Computed values

Crystal  Space group  Method  Remark  Cell volume per atom [Å3/atom]  experimental value
GaAl₃Ni₃  R-3m  MACE-MPA-0 (machine-learned potential)  -  14  -
CdMgS₂  Cm  PBEsol  -  24  -
TiRePd5Cu  Immm  PBEsol  -  14  -
Ga₂Se₂Te  I4₁md  PBEsol  -  28  volume 28.26 Å³/atom (diffraction)
AuHf₂Si₂  P4/mbm  MACE-MPA-0 (machine-learned potential)  -  17  -
Sr₆GeN₂  C2/m  PBEsol  -  31  -
Si₃Ge₂Sn  I-4m2  HSE06  -  23  -
TaCa₃N₃  Cmcm  PBEsol  -  17  -
Co₈Fe₃Cr  Cm  PBEsol  doubtful  10  -
LiK₅Sb₂  R-3m  r2SCAN  -  38  -
BiSn₂Ag  P2₁/m  PBEsol  -  25  -
PbAt2  R-3m  rev-vdW-DF2  -  45  -
triuranium octaoxide  P-31m  PBEsol  -  13  volume 15.12 Å³/atom (diffraction)
Na2AgCl3  C2/m  MACE-MPA-0 (machine-learned potential)  -  23  -
Au₃CuCo₃Sc₂  Cm  PBEsol  -  15  -
BiZrY  I4/mmm  PBEsol  -  26  -